HfSe3 (P21/m): theory against experiment

### Band gap
| source | value | notes |
|---|---|---|
| HSE06 | 0.95 eV | calculated |
| r²SCAN | 0.58 eV | calculated |
| G0W0 with spin-orbit coupling | 1.09 eV | calculated |
| vdW-DF-cx | 0.00 eV | calculated |
| r²SCAN+D4 | 0.61 eV | calculated |
| LDA | 0.20 eV | calculated |
| GW (G₀W₀@r²SCAN) | 1.21 eV | calculated |
| r²SCAN+rVV10 | 0.52 eV | calculated |
| evGW0 | 1.31 eV | calculated |
| MS1 | 0.63 eV | calculated |
| HSE03 | 0.80 eV | calculated |
| mBEEF | 0.71 eV | calculated |
| HSE06 with spin-orbit coupling | 0.89 eV | calculated |
| OFR2 | 0.40 eV | calculated |
| expt. | 1.02 eV | - |

### Highest zone-center phonon (calculated without LO-TO splitting)
| source | value | notes |
|---|---|---|
| HSE06+D3(BJ) | 300.1 cm⁻¹ | calculated |
| r²SCAN+rVV10 | 292 cm⁻¹ | calculated |
| r²SCAN+D3(BJ) | 293.8 cm⁻¹ | calculated |
| rVV10 | 259 cm⁻¹ | calculated |
| optB88-vdW | 267.8 cm⁻¹ | calculated |
| expt. | 296 cm⁻¹ | Ag diatomic Se-Se stretch, Raman |